First-principles data

compound, space group, system, experiment, method, volume per atom [Å³/atom]
ordered InP0.2As0.6Sb0.2, R3m, -, -, vdW-DF3-opt2, 30
Ga4NP3, P3m1, -, -, r²SCAN, 18
chalcopyrite AGS, I-42d, biaxially strained by +3% in the (110) plane, unstrained AgGaS2 (I-42d): volume = 21.15 Å³/atom (diffraction), r²SCAN, 22
Y2AsO2, I4/mmm, -, -, PBEsol, 18
ZnGa2SeSTe2, P1, biaxially strained by -1% in the (100) plane, -, PBEsol, 25
GaIn3BAs5, Cm, -, -, PBEsol, 24
NbRhZn, I4mm, -, -, OFR2, 15
SrCuSF, P4/nmm, -, volume = 16.94 Å³/atom (diffraction), HSE06, 17